First-principles data

gamma-germanium(IV) nitride by rev-vdW-DF2 => c33 358 GPa, c44 218 GPa, c66 218 GPa
Pb3Sc5 (space group P63/mcm) by MS2 => net spin moment 0.00 Bohr magnetons per atom
manganese aluminum oxide spinel (space group Fd-3m) by r2SCAN+rVV10 (remark: in its own antiferromagnetic order) => net spin moment 0.00 Bohr magnetons per atom
B8Cd12Ge17O58 (space group P-4) by revPBE+D3 => ΔE_f -1.65 eV atom⁻¹
Tb3Fe5O12 (space group Ia-3d) by r2SCAN+D4 => K_0 173 GPa
scheelite-type PbWO4 (space group I41/a) by DFT-LDA => ε_s 19.7 [experimental value: static permittivity = 21.4 (ceramic, microwave frequency)]
pyrite-type platinum diantimonide by vdW-DF3-opt2 => K_0 110 GPa
Pb2V2O5(SeO3)2 (space group P-1), on the r2SCAN structure by HISS => calculated E_g 4.16 eV [experimental value: Pb2V2O5(SeO3)2 (triclinic): band gap = 2.39 eV]
dhcp La (space group P63/mmc) by HSEsol => V/N 36.5 Å^3/atom [experimental value: volume = 37.42 Å³/atom (diffraction)]
FeB-type MnB (space group Pnma) by DFT (PBEsol) => spin moment per Mn atom 1.69 Bohr magnetons
Ba3O15Sr2Ti5 (space group C2/m) by revPBE => a-axis length 17.014 Å, b lattice parameter 5.676 Å, lattice parameter c 6.952 Å, lattice angle β 105.80 °
GeLi2PbS4 (space group I-42m) by r2SCAN+rVV10 => a-axis length 6.508 Å, lattice parameter c 7.777 Å [experimental value: a = 6.522, c = 7.76 Å (tetragonal, 173 K)]